Simulation summary

Q: What does PBE give for InSc4Y3N8 (space group No. 6)?
A: The theoretical electronic band gap is 0.50 eV.

Task: estimate the mBJ result for MnZnCaO4 (space group No. 107) (remark: doubtful).
Answer: theoretical electronic band gap 1.84 eV

Q: What does PW91 give for LAO (space group No. 156)?
A: The theoretical electronic band gap is 2.08 eV.
Experimentally, LaAlO3 (perovskite, R-3c) has a band gap of 5.6 eV.

Q: What does HSEsol give for Zn3Hg2SeTe4 (space group No. 44)?
A: The theoretical electronic band gap is 0.93 eV.

Q: What does PBE+D3(BJ) give for cadmium telluride (-1% uniaxial strain along [111])?
A: The theoretical electronic band gap is 0.66 eV.
When unstrained CdTe (F-43m) is measured, the band gap is 1.45 eV (298 K).

Task: estimate the WC result for Al3Ni2Co (space group No. 123).
Answer: theoretical electronic band gap 0.00 eV

Task: estimate the PBEsol result for MgPb2SeTe2 (space group No. 164) (on the lattice of Pb2CdSeTe2).
Answer: theoretical electronic band gap 0.48 eV

Q: What does PBE+D3(BJ) give for theta-aluminum oxide (+1.12% shear strain between [001] and [010])?
A: The theoretical electronic band gap is 4.49 eV.
When unstrained Al2O3 (θ, C2/m) is measured, the band gap is 7.4 eV.

Q: What does SCAN give for Ti2Ni2As3F3 (space group No. 146)?
A: The theoretical electronic band gap is 0.00 eV.

Task: estimate the rev-vdW-DF2 result for platinum (-0.5% biaxial strain in the (001) plane).
Answer: theoretical electronic band gap 0.00 eV
When unstrained Pt (Fm-3m) is measured, the band gap is 0 eV (a metal, no gap).

Task: estimate the HSE06 result for GeHf2O6 (space group C222) (+2% biaxial strain in the (100) plane, other dimensions held).
Answer: theoretical electronic band gap 5.73 eV

Task: estimate the r2SCAN+rVV10 result for NbTa3ZrHfC6 (space group No. 8) (+2.25% uniaxial strain along [001]).
Answer: theoretical electronic band gap 0.00 eV

Q: What does PBE+D3 give for PbHgO3 (space group No. 155)?
A: The theoretical electronic band gap is 0.00 eV.

Task: estimate the PBEsol result for a sheet of BiCl3 (-2.4% biaxial strain in its plane).
Answer: theoretical electronic band gap 3.44 eV

Task: estimate the HSEsol result for a sheet of BiSb3Te6.
Answer: theoretical electronic band gap 1.04 eV

Task: estimate the r²SCAN result for PbSnSr2O6 (space group No. 123) (remark: doubtful: so small a gap may close between the k-points).
Answer: theoretical electronic band gap 0.07 eV